Formula  Space group  experiment  Functional  Bulk modulus B [GPa]
tetragonal PdPt₂Au₉  P4/mmm  -  r2SCAN  171
trigonal CAS2  P3̄c1  CaAl2Si2O8 (anorthite P-1): bulk modulus 88 GPa (single crystal, isothermal, K' fixed at 4, Al-Si order parameter 0.87, single-crystal X-ray diffraction)  r2SCAN  105
B20 iron germanide  -  bulk modulus 135 GPa (cubic B20, 230 K, high-pressure synchrotron powder diffraction)  r2SCAN  106
hexagonal Y₃Ir₂PdAl₃  P6̄2m  -  r2SCAN  119
MgNi4Si6  I-42m  -  r2SCAN  143
Sr2Ni4GaGe3  P-4m2  -  r2SCAN  94
tetragonal LaMg₂SnSi  I4mm  -  r2SCAN  60
hexagonal Sr₄Au₉In₁₃  P6̄m2  -  r2SCAN  68
monoclinic NaNd₂IrO₆  P2₁/c  -  r2SCAN  126
PtSbSe  P213  -  r2SCAN  107
tetragonal YNb₂Ru₂  I4/mmm  -  r2SCAN  158
rhombohedral Mg₃Au₂Zn₇  R3̄m  -  r2SCAN  88
cubic CsBe₂F₅  P4₁32  -  r2SCAN  25
orthorhombic SrMgAl₂Sn  Imm2  -  r2SCAN  49
tetragonal ZrTiGa₂  P4/mmm  -  r2SCAN  113
triclinic NbVPd  P1̄  -  r2SCAN  195
tetragonal BaSi₂As₂  P4₂mc  -  r2SCAN+rVV10  59
triclinic C₁₄H₁₄BrFO  P1  -  r2SCAN+rVV10  13
trigonal silicon telluride  P3̄1m  -  r2SCAN+rVV10  32
hexagonal Zr₂CrAl₃  P6₃/mmc  -  r2SCAN  116
tetragonal Sr₃SnRuO₇  I4mm  -  r2SCAN  148
trigonal CaBiRhO₆  P3̄1c  -  r2SCAN  99
tetragonal HfPtAg  P4/nmm  -  r2SCAN  153
hexagonal TiCrAs  P6̄2m  -  r2SCAN  118